Computed values

We ran DFT (PBEsol) on a substitutional yttrium impurity at the magnesium site in Ga2MgP2 (space group #194) (with 12.5% yttrium) and found that its DOS near E_F (about ±0.4 eV) is 0.100 states/eV per atom.
When AgAu (space group #166) is calculated with DFT (PBE), the DOS near E_F (about ±0.4 eV) is 0.283 states/eV per atom.
When C3HfTa2 (space group #164) is calculated with DFT (PBEsol), the cell volume per atom is 11 A^3/atom.
We ran PBE+D3(BJ) on a neutral vacant oxygen site in α-stannous oxide (periodic cell with 32 atoms) and found that its DOS near E_F (about ±0.4 eV) is 0.057 states/eV per atom.
We ran WC on a (010) film of PbTe (about 8 Å thick, with S for the outermost Te) and found that its calculated E_gap is 0.5 eV.
When Hg4ZnSeTe4 (space group R3m) is calculated with Stillinger-Weber (force field), the cell volume per atom is 31 A^3/atom.
When the LiO2Ti(100) surface (space group #141) (4.1 Å thin film) is calculated with DFT (PBEsol), the work function φ is 2.0 eV.
When face-centered cubic nickel is calculated with DFT (PBEsol), the DOS near E_F (about ±0.4 eV) is 1.509 states/eV per atom, the spin polarization P close to the Fermi level is -66.70 %, the G_Hill is 110.6 GPa, the Hill Young's modulus E_H is 286.1 GPa, the elastic tensor component C11 is 323.3 GPa and the elastic tensor component C12 is 184.3 GPa. Measurements on Ni (Fm-3m) find a shear modulus of 78 GPa (approximate value), a Young's modulus of 210 GPa (298 K), a C11 of 244 GPa (single crystal, 298 K) and a C12 of 155 GPa (single crystal, mean of published measurements).
We ran PBE+D3(BJ) on a (11-20) slab of Cd2Sb2Sr (thickness t ≈ 9 Å) and found that its electron affinity is 3.3 eV.
When the InN5Sc2Y2(100) surface (space group #12) (19.2 Å thin film) is calculated with HSE06 hybrid DFT, the calculated lowest direct band-gap energy E_dir is 1.050 eV.
When a substitutional aluminum impurity at the zinc site in MgTe3Zn2 (space group #44) (substitution level 1/10) is calculated with WC (remark: doubtful: it includes the strain energy of another functional's geometry), the substitution energy E_sub is 0.9 eV.
When the ordered Mg0.5Cd0.5S(11-20) surface (space group #166) (15.2 Å thin film) is calculated with revPBE, the valence band maximum below the vacuum level is 5.0 eV.
We ran rVV10 on the fcc platinum(001) surface (13.9 Å thin film) and found that its DOS near E_F (about ±0.2 eV) is 1.961 states/eV per atom.
We ran DFT-LDA on the (010) surface of In5NP3As (space group Imm2) (6.1 Å film) (remark: doubtful: it includes the strain energy of another functional's geometry) and found that its E_surf is 0.8 J/m^2.
When Ni3Pd (space group #59) is calculated with MEAM (force field) (remark: without LO-TO splitting), the maximum zone-center phonon frequency (no LO-TO splitting) is 267 cm⁻¹.
We ran DFT (PBE) on a neutral vacant germanium site (next to 1 Ge and 3 Si) in ordered Si0.5Ge0.5 (space group #160) (Ge-rich limit, 32-atom supercell) (remark: doubtful) and found that its energy of formation is 3.0 eV.
We ran DFT (PBEsol) on the sodium tantalum oxide(11-20) surface (space group #161) (11.0 Å thin film) and found that its E_surf is 1.2 J/m^2.
We ran PET-OMat-S (machine-learned potential) on CrFeTe2 (space group #156) and found that its formation enthalpy is 0.0 eV per atom.
When ordered ZnS0.4Te0.6 (space group #160) is calculated with DFT (PBEsol), the lowest optical phonon frequency at Γ (imaginary shown as negative) is 31.46 cm⁻¹.
We ran PBE0@PBE on a sheet of In2GaSb3Te9 (remark: doubtful) and found that its valence band maximum below the vacuum level is 5.2 eV.
We ran r2SCAN meta-GGA on a (010) film of KO3Cl (about 8 Å thick) and found that its electron affinity is 1.4 eV.
When the AgAsCa(11-20) surface (space group #194) (4.4 Å thin film) is calculated with DFT (PBEsol), the E_surf is 0.9 J/m^2.
We ran DFT (PBEsol) on GeNiRu3Si (space group #31) and found that its DOS near E_F (about ±0.4 eV) is 0.824 states/eV per atom and its energy relative to the composition-weighted average of Ni4GeSi and Ru4GeSi in their Pmn21 forms is 40.34 meV/atom.
When the Mo2Ta(100) surface (space group #69) (6.3 Å thin film) is calculated with EAM (force field), the E_surf is 2.5 J/m^2.